First-principles data

Bi8TeSe3O2 (Pm, monoclinic) by r²SCAN+D3(BJ) -> mass density 8.334 g cm⁻³, average distance from each atom to its closest neighbor 2.663 Å, lattice parameter a 7.645 Å, lattice constant b 4.077 Å, cell length c 13.54 Å, conventional-cell β 102.4 °
Ba2PtNiO6 (Fm-3m) by DFT-PBEsol -> mass density 8.144 g cm⁻³, average distance from each atom to its closest neighbor 2.152 Å, lattice parameter a 7.986 Å, mean distance between the barium site and the 9 closest atoms 2.823 Å
Ta5V3 (P4/mmm, tetragonal) by DFT-r2SCAN -> mass density 13.43 g cm⁻³, average distance from each atom to its closest neighbor 2.731 Å, lattice parameter a 3.187 Å, cell length c 12.88 Å, mean distance between the tantalum site and the 8 closest atoms 2.791 Å
L12 AlPt3, biaxially strained by -1.6% in the (110) plane by DFT-r2SCAN -> mass density 17.54 g cm⁻³, average distance from each atom to its closest neighbor 2.707 Å, minimum first-shell distance around Pt 2.707 Å, maximum first-shell Pt–neighbour separation r_max 2.795 Å, strain component in the direction normal to (110) 1.599 %; vs observed: unstrained AlPt3 (phase not stated): density 17.453 g/cm³ (X-ray)
Mg3Co2Mn (P4/mmm, tetragonal) by DFT-r2SCAN -> mass density 4.248 g cm⁻³, average distance from each atom to its closest neighbor 2.655 Å, lattice parameter a 3.272 Å, cell length c 8.969 Å, mean distance between the Mg site and its first-shell neighbors 2.882 Å
carbon diselenide (P4_2/mnm, tetragonal), at a pressure of 4.5 GPa by r²SCAN+D3(BJ) -> mass density 4.158 g cm⁻³, average distance from each atom to its closest neighbor 1.685 Å, minimum first-shell distance around C 1.685 Å, maximum first-shell C–neighbour separation r_max 1.685 Å, volume change -27.00 %
SnSTe (R-3m, rhombohedral) by rev-vdW-DF2 -> mass density 5.769 g cm⁻³, average distance from each atom to its closest neighbor 2.764 Å, lattice parameter a 3.888 Å, cell length c 36.72 Å, mean distance between the tin site and the 3 closest atoms 2.659 Å
ZnRh7 (Fm-3m, cubic) by DFT-PBEsol -> mass density 12.12 g cm⁻³, average distance from each atom to its closest neighbor 2.670 Å, lattice parameter a 7.552 Å, mean distance between the zinc site and the 12 closest atoms 2.670 Å
BiSm2O2 (I4/mmm, tetragonal) by DFT-PBEsol -> mass density 8.553 g cm⁻³, average distance from each atom to its closest neighbor 2.526 Å, lattice parameter a 3.905 Å, cell length c 13.79 Å, mean distance between the samarium site and the 4 closest atoms 2.257 Å; vs observed: a = 3.953 Å (powder)
Cs4HfO4 (C2/m) by DFT-r2SCAN -> mass density 5.537 g cm⁻³, average distance from each atom to its closest neighbor 2.419 Å, lattice parameter a 10.49 Å, lattice constant b 6.948 Å, cell length c 6.666 Å, conventional-cell β 107.1 °
AlNi2Ca (P4/mmm, tetragonal) by DFT-r2SCAN -> mass density 5.039 g cm⁻³, average distance from each atom to its closest neighbor 2.608 Å, lattice parameter a 3.025 Å, cell length c 6.641 Å, mean distance between the calcium site and the 14 closest atoms 3.030 Å
Nb2W9 (C2/m, monoclinic) by DFT-r2SCAN -> mass density 17.08 g cm⁻³, average distance from each atom to its closest neighbor 2.751 Å, lattice parameter a 14.97 Å, lattice constant b 4.514 Å, cell length c 5.294 Å, conventional-cell β 90.01 °
MoVSe4 (Cm, monoclinic) by r²SCAN+D3(BJ) -> mass density 6.434 g cm⁻³, average distance from each atom to its closest neighbor 2.483 Å, lattice parameter a 12.67 Å, lattice constant b 3.311 Å, cell length c 5.759 Å, conventional-cell β 98.66 °
Sb2Al5P4As3 (R3m, rhombohedral) by DFT-r2SCAN -> mass density 3.578 g cm⁻³, average distance from each atom to its closest neighbor 2.442 Å, lattice parameter a 3.923 Å, cell length c 75.95 Å, mean distance between the antimony site and the 4 closest atoms 2.828 Å
PdPt3Se8 (P2/m, monoclinic) by r²SCAN+D3(BJ) -> mass density 8.172 g cm⁻³, average distance from each atom to its closest neighbor 2.506 Å
Fe4Hf5Ge (P4/mmm, tetragonal) by DFT-PBEsol -> mass density 12.71 g cm⁻³, average distance from each atom to its closest neighbor 2.697 Å, lattice parameter a 3.042 Å, cell length c 16.78 Å, mean distance between the germanium site and the 14 closest atoms 3.107 Å
CdAl2Co4Mn (Pmmm, orthorhombic) by DFT-r2SCAN -> mass density 7.665 g cm⁻³, average distance from each atom to its closest neighbor 2.454 Å, lattice parameter a 2.896 Å, lattice constant b 4.147 Å, cell length c 8.244 Å, mean distance between the cadmium site and the 14 closest atoms 2.740 Å
Pb4SSe3 (Cmmm) by DFT-r2SCAN -> mass density 7.922 g cm⁻³, average distance from each atom to its closest neighbor 3.044 Å, lattice parameter a 8.667 Å, lattice constant b 12.26 Å, cell length c 4.333 Å, mean distance between the lead site and the 6 closest atoms 3.064 Å
Mg2Au4Y (I4/mmm, tetragonal) by DFT-r2SCAN -> mass density 11.43 g cm⁻³, average distance from each atom to its closest neighbor 2.812 Å, lattice parameter a 6.958 Å, cell length c 5.554 Å, mean distance between the magnesium site and the 10 closest atoms 2.848 Å
Y2Ag2MgGa2 (P-1), P-1 order by DFT-r2SCAN -> mass density 6.320 g cm⁻³, average distance from each atom to its closest neighbor 2.805 Å, lattice parameter a 5.690 Å, lattice constant b 7.099 Å, cell length c 8.221 Å
La2SSe2 (C2/m, monoclinic) by DFT-r2SCAN -> mass density 4.615 g cm⁻³, average distance from each atom to its closest neighbor 2.927 Å, lattice parameter a 7.460 Å, lattice constant b 13.04 Å, cell length c 7.246 Å, conventional-cell β 107.2 °
Hg3Mg3Se5Te (P3m1, trigonal) by DFT-PBEsol -> mass density 5.802 g cm⁻³, average distance from each atom to its closest neighbor 2.624 Å, lattice parameter a 4.335 Å, cell length c 21.05 Å, mean distance between the magnesium site and the 4 closest atoms 2.617 Å
Co3CuNi4 (P4/mmm) by DFT-PBEsol -> mass density 9.406 g cm⁻³, average distance from each atom to its closest neighbor 2.431 Å, lattice parameter a 2.443 Å, cell length c 14.05 Å, mean distance between the Ni site and its first-shell neighbors 2.502 Å
AgCuCoSn (Pmmm) by DFT-r2SCAN -> mass density 9.818 g cm⁻³, average distance from each atom to its closest neighbor 2.644 Å, lattice parameter a 3.502 Å, lattice constant b 3.963 Å, cell length c 4.253 Å, mean distance between the cobalt site and the 12 closest atoms 2.769 Å